DFT results

| Formula | Space group | System | Method | Remark | Result | expt. |
|---|---|---|---|---|---|---|
| barite-type BaBeF₄ | - | gap: G0W0 | the Bethe-Salpeter equation (on r2SCAN's bands) | - | S1 exciton binding energy (BSE) 1.600 eV; E(first bright exciton) − E(S1) 48 meV; energy of the first non-dark singlet exciton relative to the lowest singlet 48 meV; total oscillator strength f_tot of the first bright exciton 0.16 per nm³; oscillator strength f of the lowest-energy bright exciton, maximized over light polarization 0.5 per nm³; ΔEST 153.2 meV | - |
| tetragonal Fe₃Co | P4/mmm | transition: Curie | PBE disordered spins, mean field | - | mean-field Curie temperature from disordered local moments 1979 K | - |
| Nb2FeC | P63/mmc | - | r2SCAN | - | net magnetization 0.53 Bohr magnetons per atom | - |
| orthorhombic K₂CrSe₂ | Immm | - | PBE | - | mean atomic volume 28.9 Å^3/atom | - |
| rhombohedral TlYS₂ | R3̄m | - | r2SCAN+rVV10 | - | B0 53 GPa | - |
| trigonal Ga₆Al₂S₉ | P3m1 | - | r2SCAN+rVV10 | - | net magnetization 0.00 Bohr magnetons per atom | - |
| α-NaOH | - | - | rev-vdW-DF2 | - | calculated density 2.05 g/cm^3; decomposition energy (negative if stable) 9 meV per atom | density = 2.03 g/cm³ |
| trigonal Cs₂Ti₃Te₆ | P3̄1m | double counting: fixed, kelvin: 600 | PBEsol+DMFT at 600 K with a fixed double counting | - | magnetic-ion PDOS normalized to the total DOS at the poorer DMFT gap edge (0 when the gap is absent or determined by a wide band) 0.0 % | - |
| TlTmTe2 | R-3m | - | r2SCAN+rVV10 | 4f moments left out | net magnetization 0.00 Bohr magnetons per atom | - |
| tetragonal Mn₄Co₄C | I4/mmm | double counting: fixed, kelvin: 600 | PBEsol+DMFT at 600 K with a fixed double counting, paramagnetic | - | Eg (DMFT, paramagnetic) 0.0 eV; largest long-lived local moment along one axis in paramagnetic DMFT 3.1 μB; largest equal-time local moment along one axis in DMFT 3.36 μB | - |
| tetragonal KPbCl₅ | I4mm | - | r2SCAN | - | formation energy -1.14 eV atom⁻¹ | - |
| tetragonal Tl₂HgSnTe₄ | I4̄2m | - | PBEsol, quasi-harmonic to first order | - | αL (directional mean, 300 K, PBEsol) 27.7 10⁻⁶/K; average Grüneisen parameter at 300 K (PBEsol) 1.60; isochoric thermal pressure coefficient at 300 K calculated with the PBEsol functional 2.10 MPa/K | - |
| tetragonal TlFe₄S₄ | I4/mmm | - | r2SCAN+rVV10 | - | calculated density 5.56 g/cm^3; decomposition energy (negative if stable) 47 meV per atom; cohesive energy (E_coh) 4.27 eV atom⁻¹; N(EF) 0.59 per eV per atom | - |
| wurtzite-derived CdGeN₂ | - | - | r2SCAN | - | calculated density 6.74 g/cm^3; decomposition energy (negative if stable) -7 meV per atom; cohesive energy (E_coh) 3.74 eV atom⁻¹ | - |
| monoclinic Ni₅F₁₂ | P2/m | - | r2SCAN+U | - | largest site-resolved magnetic moment 1.75 μB; volume magnetization μ0M 0.00 T; min(E_non-FM) − EFM -12.6 meV per magnetic atom | - |
| maricite-type NaMnPO₄ | - | - | r2SCAN+U | - | formation energy -2.48 eV atom⁻¹ | - |
| tetragonal Ba₂CrF₆ | I4/mmm | - | r2SCAN+U | the magnetic order is undecided | largest site-resolved magnetic moment 3.08 μB; volume magnetization μ0M 0.33 T; min(E_non-FM) − EFM 0.2 meV per magnetic atom | - |
| monoclinic Y₄MgS₇ | Cm | - | r2SCAN | - | mean atomic volume 24.7 Å^3/atom | - |
| triclinic Cr₃TiV₂O₁₂ | P1 | - | r2SCAN+U | - | calculated density 4.60 g/cm^3; decomposition energy (negative if stable) 32 meV per atom | - |
| cubic LiThRhPb | F4̄3m | - | r2SCAN | - | calculated density 11.11 g/cm^3; decomposition energy (negative if stable) 90 meV per atom; cohesive energy (E_coh) 4.55 eV atom⁻¹ | - |
| trigonal GdRh₅H₃ | P31m | - | r2SCAN | - | net magnetization 0.77 Bohr magnetons per atom | - |
| tetragonal TmIrH₂ | P4/mmm | - | r2SCAN | 4f moments left out | net magnetization 0.00 Bohr magnetons per atom | - |
| beta-GaO(OH) | - | - | r2SCAN | - | mean atomic volume 7.9 Å^3/atom | GaO(OH) (Pnma): volume = 8.22 Å³/atom (293 K, diffraction) |
| hexagonal Al₃Si₃O₃N₅ | P6̄ | - | r2SCAN | - | net magnetization 0.00 Bohr magnetons per atom | - |
| monoclinic RbY₂CuS₆ | C2/m | - | r2SCAN+rVV10 | - | net magnetization 0.00 Bohr magnetons per atom | - |
| cubic CaCu₃O₄ | Pm3̄n | - | r2SCAN | - | maximum spin polarization of the current over all directions 0.0 %; largest altermagnetic band splitting 0.00 eV; average AM spin splitting 0.000 eV; altermagnetic (AM) stabilisation energy ΔE = min(E_non-AM) − min(EAM) -15.0 meV per magnetic atom | - |
| trigonal Li₂NiGa₃ | P3̄m1 | - | r2SCAN | - | mean atomic volume 13.1 Å^3/atom | - |
| Ta3Os | Fm-3m | - | r2SCAN | - | B0 260 GPa | - |
| Sc2AlB2 | Cmmm | - | r2SCAN | - | calculated density 3.41 g/cm^3; cohesive energy (E_coh) 5.50 eV atom⁻¹; N(EF) 0.26 per eV per atom | - |
| rocksalt SnSe | - | - | HSE06 with spin-orbit coupling | - | calculated energy band gap 0.21 eV | SnSe (phase not stated): band gap = 0.9 eV (indirect, bulk) |
| rhombohedral Bi₂TeBr | R3̄m | - | r2SCAN+rVV10 | - | mean atomic volume 35.8 Å^3/atom | - |
| monoclinic Sr₂LuAsO₆ | C2/m | - | r2SCAN | - | formation energy -2.86 eV atom⁻¹ | - |